Within HSE06 with spin-orbit coupling where it matters, at 300 K, BaGeSiO5 (P21/c, no. 14) (carriers: electrons) is found to have an electron density-of-states effective mass (HSE06) of 0.48 m0. Within r²SCAN, vaterite LuBO3 (C2/c, no. 15) is found to have an E_form of -3.33 eV per atom. Ga2TeSe (R3m, no. 160) was studied in HSE, where its calculated Eg equals 1.24 eV. In the lab, GaTe0.5Se0.5 (alloy, monoclinic, C2/m) shows a band gap of 1.8 eV (nanostructure, photoluminescence). Within r2SCAN+rVV10, Cd7Sb2Te4 (C2/c, no. 15) is found to have a total magnetic moment per atom of 0.00 μB per atom. Ru3GdNaSi2As (P4/nmm, no. 129) was studied in r²SCAN, where its volume per atom equals 17.6 A^3/atom. Na6Ca4O26S6 (P3, no. 143) was studied in r²SCAN, where its crystallographic density Dx equals 2.85 g/cc, its energy relative to competing phases equals 4 meV per atom and its cohesive energy of the solid equals 4.69 eV per atom. Within r²SCAN, Ti12Pt2Au4C9 (titanium platinum gold carbide) (R-3m, no. 166) is found to have a crystallographic density Dx of 9.18 g/cc, an energy relative to competing phases of 35 meV per atom, a cohesive energy of the solid of 6.40 eV per atom and a total density of states (TDOS) at EF of 0.42 per eV per atom. Li2WO4 (lithium tungsten oxide) (R-3, no. 148) was studied in r²SCAN, where its volume per atom equals 13.5 A^3/atom. When it is measured, the volume is 13.61 Å³/atom (diffraction). scheelite WCaO4 (start: r²SCAN) was studied in G0W0@r2SCAN, where its minimum direct gap from r²SCAN-based G₀W₀ equals 6.55 eV and its lowest direct bandgap relative to the fundamental bandgap (one-shot GW from r2SCAN) equals 0.00 eV. Within HSE, Sc7ZrV7O32C (Cm, no. 8) is found to have an E_form of -2.92 eV per atom. Sr2AlAsO6 (Fm-3m) was studied in r²SCAN, where its crystallographic density Dx equals 5.77 g/cc, its energy relative to competing phases equals 115 meV per atom and its cohesive energy of the solid equals 5.37 eV per atom. Within r²SCAN, Zn7In2Te9 (zinc indium telluride) (R3m, no. 160) is found to have a modulus of rigidity (G) of 23 GPa and a Young's modulus of 58 GPa. Within r²SCAN, La2B8O15 (P2/c) is found to have a volume per atom of 8.7 A^3/atom. Within r²SCAN, SnSi2O5 (P21/c, no. 14) is found to have a volume per atom of 16.2 A^3/atom. Within r²SCAN, the (10-17) surface of Sc-Fe-Co compound Sc2Fe3Co (R-3m, no. 166) is found to have a work function φ of 3.40 eV. Within HSE, Cs3BiO (cesium bismuth oxide) (Cm, no. 8) is found to have a calculated minimum direct band gap of 1.44 eV.